| crystal | space group | method | remark | result | experiment |
|---|---|---|---|---|---|
| Cs2MgH4 | I4/mmm | r2SCAN | - | D_calc 3.57 g/cm3; energy above the convex hull of competing phases 6 meV atom⁻¹; cohesive energy of the solid 2.10 eV atom⁻¹ | - |
| Co2TiGe | Fm-3m | r2SCAN | - | magnetic moment 0.50 μB/atom | saturation moment per atom = 0.4975 μB (polycrystal, 2 K, SQUID-VSM saturation magnetization) |
| Heusler Ni₂ZrIn | Fm3̄m | r2SCAN | - | cell volume per atom 15.4 Å^3/atom | - |
| tetragonal NdTh₅ | P4/mmm | r2SCAN | 4f levels left out | calculated E_gap 0.00 eV | - |